Computed values

Compound  Symmetry  Case  Functional  Result  experiment
Ca₂Co₂As₂N  C2/m  -  r2SCAN  electrons per atom (filled shells, Co 3d) 7.7; band centre from the Fermi level (filled shells, Co 3d) -2.78 eV; electrons per atom (filled shells, As 4s) 1.7; band centre from the Fermi level (filled shells, As 4s) -11.62 eV; electrons per atom (filled shells, As 4p) 4.2; band centre from the Fermi level (filled shells, As 4p) -3.58 eV  -
CsRbCeBr₆  P-31c  -  r2SCAN+rVV10  mean Bader basin volume (Cs) 39.5 Å³; mean Bader basin volume (Rb) 29.9 Å³; mean Bader basin volume (Ce) 18.7 Å³; mean Bader basin volume (Br) 43.8 Å³  -
Tl₂MnSnCl₆  R-3  Sn-119 Mossbauer data  r2SCAN+rVV10  isomer shift against CaSnO3 or SnO2 (Sn) 4.34 mm/s; quadrupole splitting (Sn) -0.22 mm/s; field gradient Vzz (Sn) 2.61 ×10²¹ V/m²; field gradient's asymmetry (Sn) 0.08  -
LiTlHPO₃  C2  -  r2SCAN+rVV10  mean Bader basin volume (Li) 2.9 Å³; mean Bader basin volume (Tl) 28.5 Å³; mean Bader basin volume (H) 10.4 Å³; mean Bader basin volume (P) 3.7 Å³; mean Bader basin volume (O) 16.3 Å³  -
Cs₂K₂HgAs₂  R-3m  -  r2SCAN+rVV10  volume 42.0 Å³/atom  -
Ba₄CaInAl₅  P-6m2  -  r2SCAN  reflectance (450 nm) 45 %; reflectance (550 nm) 50 %; reflectance (633 nm) 51 %; reflectance (650 nm) 52 %  -
NbRhZn  Imm2  -  r2SCAN  wavelength (dip in reflectance) 520 nm; reflectance (dip in reflectance) 48 %  -
Ra₂MgRuO₆  Fm-3m  -  r2SCAN  permittivity at 633 nm (ε1) 7.2; permittivity at 633 nm (ε2) 6.0  -
SrBiBS4  P21/m  -  r2SCAN shifted to the HSE06 gap  refractive index at long wavelengths 2.73; electronic permittivity 7.43; refractive index at 589 nm 3.00; birefringence at long wavelengths 0.084; birefringence at 589 nm 0.160; onset of direct absorption at 1 per μm 2.62 eV  -
Rb₂KCoH₆  Fm-3m  -  r2SCAN shifted to the HSE06 gap  refractive index at long wavelengths 1.72; electronic permittivity 2.95; refractive index at 589 nm 1.75; Abbe number 35; onset of direct absorption at 1 per μm 6.00 eV; calculated onset above band gap 1.60 eV  -
MnCuAuGa  F-43m  -  r2SCAN  wavelength (dip in reflectance) 530 nm; reflectance (dip in reflectance) 44 %  -
NaCuGaF₆  C2/c  -  r2SCAN+U  nearest neighbours (Ga–F) 1.88 Å; nearest neighbours (Cu–F) 1.91 Å; nearest neighbours (Na–F) 2.29 Å  -
NaHgAlCl₄  P2₁/m  -  r2SCAN+rVV10  electrons per atom (filled shells, Hg 5d) 10; band centre from the valence band top (filled shells, Hg 5d) -4.11 eV; electrons per atom (filled shells, Al 3p) 1.5; electrons per atom (filled shells, Cl 3p) 5.5; band centre from the valence band top (filled shells, Cl 3p) -3.47 eV  -
hexagonal MnNiGe  P6₃/mmc  -  r2SCAN  permittivity at 633 nm (ε1) 4.8; permittivity at 633 nm (ε2) 27  -
Ra2NiNpO6  Fm-3m  -  r2SCAN+U  energy above hull 0.0 meV/atom; density 9.38 g/cm³  -
La₂Ni₃AuAs₄  P-4m2  -  r2SCAN  absorption of a small sphere in water (400 to 700 nm) 16 μm²/μm³; absorption of a small sphere in water (700 to 1350 nm) 6.8 μm²/μm³  -
CuUI₆  C2  -  r2SCAN+rVV10  energy above hull 0.0 meV/atom; cohesive energy 3.10 eV/atom; density 5.66 g/cm³; formation energy with spin-orbit coupling -0.755 eV/atom  -
TaV₄Ga₃  Immm  -  r2SCAN  resistivity times mean free path along worst axis 23.9 ×10⁻¹⁶ Ω m²  -
BaY₂Si₃O₁₀  P2₁/m  -  r2SCAN  bulk modulus 100 GPa  -
BaGd₂O₄  Fd-3m  -  r2SCAN  magnetic moment 0.00 μB/atom  -
V₇Ni  I4/mmm  -  r2SCAN  shear modulus 61.6 GPa; Young's modulus 167 GPa; Poisson ratio 0.36; density 6.72 g/cm³; hydrostatic bulk modulus 194 GPa; universal anisotropy index 0.28  -
C₅H₈Cl₃MnNO  P2₁/c  -  r2SCAN+rVV10  volume 12.1 Å³/atom  volume 12.60 Å³/atom (153 K, diffraction)
Li₂IrSi₃  P6₃/mmc  -  r2SCAN  volume 14.1 Å³/atom  -
Ti₂NbPd  P4/mmm  -  r2SCAN  quadrupole coupling size (Nb) 57.3 MHz; highest NQR line (Nb) 9.55 MHz; field gradient Vzz (Pd) 11.8 ×10²¹ V/m²; field gradient's asymmetry (Pd) 0.00; quadrupole coupling size (Pd) 188 MHz; highest NQR line (Pd) 56.4 MHz  -
K₃Mn₂Cl₉  C2/c  -  r2SCAN+U+rVV10  mean Bader charge (K) 0.89 e; mean Bader charge (Mn) 1.59 e; mean Bader charge (Cl) -0.65 e  -
Cs2Ni3VF12  R-3m  -  r2SCAN+U  formation energy -2.71 eV/atom  -
BaPbSe₂  Pmm2  -  r2SCAN+SOC  r2SCAN gap with the coupling 0.71 eV  -
Li2GaAlSe4  I-4  -  r2SCAN shifted to the HSE06 gap  refractive index at 589 nm (across c) 2.34; refractive index at 589 nm (along c) 2.37  -
Ba2Ag2TeSF2  P4mm  -  r2SCAN  electron density of states mass 0.37 m_e; effective density of conduction states at 300 K 5.7e+18 per cm³; distance to the next conduction band 0.88 eV; hole mass 0.81 m_e; hole density of states mass 3.1 m_e; effective density of valence states at 300 K 1.4e+20 per cm³  -
Ba₂SrIn  P4mm  -  r2SCAN  magnetic moment 0.00 μB/atom  -
MgCrO4·5H2O  P-1  -  r2SCAN+rVV10  distance to the next valence band 0.01 eV  -
La₂TiRh₄Sb₃  P-4m2  -  r2SCAN  resistivity times mean free path along worst axis 39.7 ×10⁻¹⁶ Ω m²; spin polarisation of current 6 %  -